| compound | symmetry | system | functional | remark | result | experiment |
|---|---|---|---|---|---|---|
| CaFe2O4-type strontium indate | - | single point on the r2SCAN geometry | PBE0 | - | calculated least direct gap 4.23 eV | band gap 3.67 eV (orthorhombic, powder, diffuse reflectance) |
| titanium beryllide (TiBe12) | I4/mmm, #139 | - | BEEF-vdW | - | volume 8.6 Å³/atom | - |
| ThCr2Si2-type BaPd2As2 | - | - | PBE+D3 | - | formation energy -0.76 eV/atom | - |
| CsPbI2Br | Pnma | on the r2SCAN+rVV10 structure | an optimally tuned hybrid with spin-orbit coupling | - | calculated band gap 2.03 eV | - |
| orthorhombic samarium chromite | - | - | HSE06 hybrid DFT | 4f moments left out | spin moment of Cr 2.40 μB | - |
| iridium trisilicide (IrSi3) | P63mc, #186 | - | optB88-vdW | - | formation energy 0.19 eV/atom | - |
| D022 niobium trialuminide | I4/mmm, #139 | - | LAK | - | volume 16.0 Å³/atom | - |
| UN | Fm-3m | - | DFT (PBEsol) | - | spin moment of U 0.90 μB | ordered moment 0.75 μB (NaCl type, for U, extrapolated to 0 K, neutron diffraction) |
| Fe2 O4 Yb1 | R-3m, #166 | - | revPBE+D3 | D3 may have made this false | magnetic moment 0.07 μB/atom | - |
| rock-salt ytterbium monoselenide | - | - | r2SCAN meta-GGA | - | isotropic shear modulus 44.5 GPa; isotropic Young's modulus 106 GPa; isotropic Poisson's ratio 0.194; elastic constant C11 151 GPa; elastic constant C12 11.5 GPa; elastic constant C13 11.5 GPa | - |
| gurimite (barium orthovanadate) | - | single point on the r2SCAN geometry | r²SCAN0 | - | calculated least direct gap 6.63 eV | band gap 3.8 eV (powder, diffuse reflectance) |
| Cr1 Na1 O6 Si2 | C2/c, #15 | - | PBE+D3 | in its own antiferromagnetic order | magnetic moment 0.00 μB/atom | - |
| gillespite I (BaFeSi4O10) | - | - | RPBE | - | formation energy -2.48 eV/atom | - |
| Ba2 Ga1 Te5 Y1 | Cmc21, #36 | - | PBE+D3 | - | lattice constant a 4.448 Å; lattice constant b 19.973 Å; lattice constant c 13.951 Å | a = 4.441, b = 20.035, c = 14.053 Å (153 K, diffraction, on the paper's own axes) |
| Al3 Pt2 | P-3m1, #164 | - | r2SCAN meta-GGA | - | formation energy -1.09 eV/atom | formation enthalpy -475 kJ/mol (quoted from the de Boer and Pretorius compilations) |
| monoclinic lanthanum dititanate | - | - | vdW-DF-cx | - | formation energy -3.50 eV/atom | - |